DFT results

With HSE06@PBE, we obtain for Mg<sub>3</sub>ZnSO<sub>3</sub> (Amm2) a calculated band gap of 2.4 eV.
With PBEsol, we obtain for ordered Zr<sub>0.5</sub>Ti<sub>0.5</sub>Si(010) surface (Pmn2<sub>1</sub>) (d<sub>slab</sub> = 6.7 Å) a density of states within about 0.2 eV of the Fermi level of 0.557 states/eV per atom.
With HSE06, we obtain for a two-dimensional structure of VNi<sub>3</sub>Te<sub>8</sub> (C2/m) (number of layers: 1) (remark: doubtful: this k-mesh is coarse for a metal) a work function of 5.0 eV.
Calculations on a (100)-oriented slab of NbSiAs (with a thickness of about 10 Å) with PBE yield a work function of 4.4 eV.
With PBEsol, we obtain for the (110) surface of NbAs (I41md) (7.3 Å film) a surface energy of 2.2 J/m2.
With LDA, we obtain for a neutral Co interstitial in fluorite-type cobalt disilicide (Fm-3m) (supercell of 24 atoms, under cobalt-rich conditions) a formation energy of -0.4 eV.
With PBE, we obtain for Pt<sub>3</sub>Ni<sub>5</sub>Si<sub>8</sub> (Pm) a lattice constant a of 5.335 Å, a lattice constant b of 3.468 Å and a lattice constant c of 11.64 Å.
Calculations on the (11-20) surface of wurtzite MgO (P63mc) (6.6 Å film) with HSE06 yield an ionization potential of 6.7 eV. Experimentally, MgO (Fm-3m) has an ionisation energy of 6.7 eV (MIES).
Calculations on Hf<sub>4</sub>Ni<sub>7</sub>Ge<sub>6</sub> (Im-3m) with r2SCAN yield a density of states within about 0.4 eV of the Fermi level of 0.726 states/eV per atom.
Calculations on a two-dimensional structure of 2H β-gallium selenide (N = 3 layers) with HSE06@PBE yield an ionization potential of 5.7 eV. When GaSe (phase not stated) is measured, the ionisation energy is 5.4 eV.
Calculations on Pt<sub>2</sub>NiCu<sub>9</sub> (P4/mmm) with SevenNet-0 (machine-learned potential) yield an elastic constant C44 of 66.40 GPa.
Calculations on GaLuO<sub>3</sub> (Cm) with r2SCAN yield an electron effective mass of 0.33 m_e.
With PBEsol, we obtain for Ca3Au3PSb2 (P-6) a volume of 22 Å³/atom.
Calculations on the neutral Li vacancy in trigonal lithium hexafluorozirconate (27-atom supercell) with PBEsol yield a calculated widest gap near the Fermi level of 6.757 eV and a calculated gap between filled and empty levels of 0.000 eV.
With PBE, we obtain for LaYTa2O8 (C2) a formation energy of -3.3 eV/atom.
Calculations on the (11-20) surface of EuGaAl2As (P3m1) (6.3 Å film) with PBEsol yield a mean distance to the nearest neighbour of 2.639 Å, a distance between the film's outermost nuclei of 4.882 Å and a shortest distance between two atoms of 2.522 Å.
With PBE+D3(BJ), we obtain for ordered W<sub>0.5</sub>Mo<sub>0.5</sub>Te<sub>2</sub> (Cm) (remark: without LO-TO splitting) a highest zone-center phonon of 278 cm-1.
Calculations on InAlO<sub>3</sub>(11-20) surface (R3m) (d<sub>slab</sub> = 11.4 Å) with HSE06@PBE yield an ionization potential of 7.7 eV.
With PBEsol, we obtain for a (100) slab of HfO<sub>2</sub> (hafnium oxide) (Pca2<sub>1</sub>) (d<sub>slab</sub> = 10.4 Å) (remark: doubtful: a label or description may not fit the structure that was computed) an electron affinity of 3.1 eV. As measured, HfO2 (phase not stated) has an electron affinity of 2.5 eV.
With LDA, we obtain for PdNiGaAs(010) surface (Pmn2<sub>1</sub>) (d<sub>slab</sub> = 16.9 Å) (remark: doubtful: it includes the strain energy of another functional's geometry) a surface energy of 1.8 J/m2.
With PBEsol, we obtain for ordered GaAs<sub>0.8</sub>Sb<sub>0.2</sub>(11-20) surface (R3m) (d<sub>slab</sub> = 4.1 Å) an electron affinity of 3.6 eV.
With r2SCAN+rVV10, we obtain for a two-dimensional structure of ordered GeS<sub>0.5</sub>Se<sub>0.5</sub> (P2<sub>1</sub>/m) (N = 2 layers) a calculated band gap of 1.4 eV. As measured, bulk GeS0.5Se0.5 (alloy, Pnma) has a band gap of 1.28 eV (optical absorption).
With r2SCAN+rVV10, we obtain for O1-nickel dioxide a calculated widest gap near the Fermi level of 1.270 eV and a calculated gap between filled and empty levels of 1.270 eV.
With PET-OMAD-S (machine-learned potential), we obtain for ordered AlP<sub>0.25</sub>Sb<sub>0.75</sub> (Amm2) a formation energy of -0.2 eV/atom.